K3Rb3H4Cl2 (space group C2); BLYP+D3; average volume per atom: 30.4 Å³ per atom
TcRb2F6 (space group P-3m1); DFT-PBEsol; average volume per atom: 16.1 Å³ per atom [experiment: volume 16.21 Å³/atom (200 K, diffraction)]
CaPbSn4 (space group Immm); DFT-r2SCAN; average volume per atom: 27.9 Å³ per atom
Sn3SeTe2 (space group I4/mmm), at 3 GPa; BEEF-vdW; average volume per atom: 30.3 Å³ per atom
Ir5Ge2Si3 (space group P2/m), at 4.5 GPa; DFT-PBEsol; average volume per atom: 13.5 Å³ per atom
Pb2STe (space group C2/m); DFT-HSE06; average volume per atom: 30.3 Å³ per atom
ZnHgSeTe (space group Cc); Stillinger-Weber (force field); average volume per atom: 28.0 Å³ per atom
GaAl3In6P10 (space group Pm), -1.5% biaxial strain in the (100) plane; DFT-r2SCAN; average volume per atom: 23.0 Å³ per atom